DFT results

Crystal & Space group & Case & Functional & Result & observed \\
\hline
Ti2HgCl4 & C2/m & at 1.5 GPa & r²SCAN+D3(BJ) & lattice parameter along the a axis 17.26 Å; cell length b 3.183 Å; c-axis length 5.773 Å; crystallographic density D$_x$ 4.591 g cm⁻³; average nearest-neighbour interatomic distance 2.547 Å; shortest Ti nearest-neighbour distance 2.429 Å & - \\
Sc2GaAl & Fm-3m & - & r2SCAN & lattice parameter along the a axis 6.714 Å; crystallographic density D$_x$ 4.095 g cm⁻³; average nearest-neighbour interatomic distance 2.907 Å & - \\
PtSSe & C2/m, no. 12 & +2.4% biaxial strain in the (100) plane & r²SCAN+D3(BJ) & lattice parameter along the a axis 11.26 Å; cell length b 3.687 Å; c-axis length 6.395 Å; crystallographic density D$_x$ 7.771 g cm⁻³; average nearest-neighbour interatomic distance 2.442 Å; shortest Se nearest-neighbour distance 2.514 Å & - \\
TaMo & Cmmm, no. 65 & - & r2SCAN & lattice parameter along the a axis 3.222 Å; cell length b 4.670 Å; c-axis length 4.450 Å; crystallographic density D$_x$ 13.73 g cm⁻³; average nearest-neighbour interatomic distance 2.747 Å & - \\
δ-GaSe & - & +1% uniaxial strain along [1-100] & r²SCAN+D3(BJ) & lattice parameter along the a axis 3.781 Å; c-axis length 32.12 Å; crystallographic density D$_x$ 4.999 g cm⁻³; average nearest-neighbour interatomic distance 2.444 Å; shortest Se nearest-neighbour distance 2.457 Å; d$_{max}$ from Se to its first coordination shell 2.465 Å & unstrained GaSe (4-layer polytype, P63mc): a = 3.755, c = 31.99 Å (crystal structure determination); unstrained GaSe (phase not stated): density = 5.03 g/cm³ (298 K) \\
Au$_2$CuSbSe$_4$ & I-42m, no. 121 & at 2 GPa & r2SCAN & lattice parameter along the a axis 5.750 Å; c-axis length 11.97 Å; crystallographic density D$_x$ 7.513 g cm⁻³; average nearest-neighbour interatomic distance 2.451 Å; shortest Cu nearest-neighbour distance 2.374 Å; d$_{max}$ from Cu to its first coordination shell 2.374 Å & - \\
NbRh$_5$ & Cmmm, no. 65 & -2.4% biaxial strain in the (001) plane & r2SCAN & lattice parameter along the a axis 3.757 Å; cell length b 11.23 Å; c-axis length 3.952 Å; crystallographic density D$_x$ 12.10 g cm⁻³; average nearest-neighbour interatomic distance 2.630 Å; shortest Nb nearest-neighbour distance 2.623 Å & - \\
GeSi$_5$N$_8$ & F-43m, no. 216 & -0.8% uniaxial strain along [111] & r2SCAN & lattice parameter along the a axis 7.791 Å; crystallographic density D$_x$ 4.567 g cm⁻³; average nearest-neighbour interatomic distance 1.826 Å; shortest Ge nearest-neighbour distance 1.833 Å; d$_{max}$ from Ge to its first coordination shell 1.843 Å; average strain perpendicular to the loading direction 0.082 % & - \\
Sr$_3$CaBr$_8$ & I4/mmm, no. 139 & -1.5% uniaxial strain along [001] & HSE06 & lattice parameter along the a axis 7.369 Å; c-axis length 14.47 Å; crystallographic density D$_x$ 3.981 g cm⁻³; average nearest-neighbour interatomic distance 3.139 Å; shortest Br nearest-neighbour distance 3.122 Å; d$_{max}$ from Br to its first coordination shell 3.746 Å & - \\
BiAlO$_3$ & P4mm, no. 99 & at 20 GPa & HSE06 & lattice parameter along the a axis 3.647 Å; c-axis length 3.724 Å; crystallographic density D$_x$ 9.520 g cm⁻³; average nearest-neighbour interatomic distance 1.923 Å; shortest Al nearest-neighbour distance 1.799 Å; d$_{max}$ from Al to its first coordination shell 1.830 Å & BiAlO3 (perovskite, R3c) at ambient pressure: density = 8.201 g/cm³ (from unit-cell volume) \\
γ-Sr$_2$GeSe$_4$ & - & - & r2SCAN & lattice parameter along the a axis 10.36 Å; cell length b 10.66 Å; c-axis length 7.460 Å; crystallographic density D$_x$ 4.543 g cm⁻³; average nearest-neighbour interatomic distance 2.556 Å & a = 10.284, b = 10.543, c = 7.411 Å (diffraction, on the paper's own axes), density = 4.66 g/cm³ (orthorhombic, calculated from lattice parameters) \\
AlSiTe & R-3m, no. 166 & - & r²SCAN+rVV10 & lattice parameter along the a axis 3.994 Å; crystallographic density D$_x$ 3.723 g cm⁻³; average nearest-neighbour interatomic distance 2.498 Å; shortest Te nearest-neighbour distance 2.645 Å; d$_{max}$ from Te to its first coordination shell 2.645 Å & - \\